DFT results

Q: What does OFR2 give for Zr at the Co position in Fe2CoGe [F-43m] (site fraction 1/8) (remark: doubtful)?
A: The total magnetic moment per cell is 41.69 Bohr magnetons.

Q: What does PET-MAD-S 1.6 (machine-learned potential) give for a (1 1 0)-oriented YLuS3 surface [Cmcm] (14.3 Å thick layer)?
A: The surface formation energy is 1.10 J m⁻².

Q: What does GAM give for a neutral Na monovacancy (16-fold site) in Na6CoSe4 [P63mc] (44-atom simulation cell)?
A: The total magnetic moment per cell is 13 Bohr magnetons and the highest spin moment of any atom is 2.313 Bohr magnetons.

Q: What does HISS give for Sr substituting for K (3-fold site) in K7NbAs4 [Pmn21] (1 in 14)?
A: The calculated widest band gap in the vicinity of the Fermi level is 1.017 eV, the calculated occupied-unoccupied gap is 0.558 eV, the total magnetic moment per cell is 1 Bohr magnetons and the highest spin moment of any atom is 0.071 Bohr magnetons.
In experiments on undoped K7NbAs4 (Pmn21), the band gap is 1.8 eV.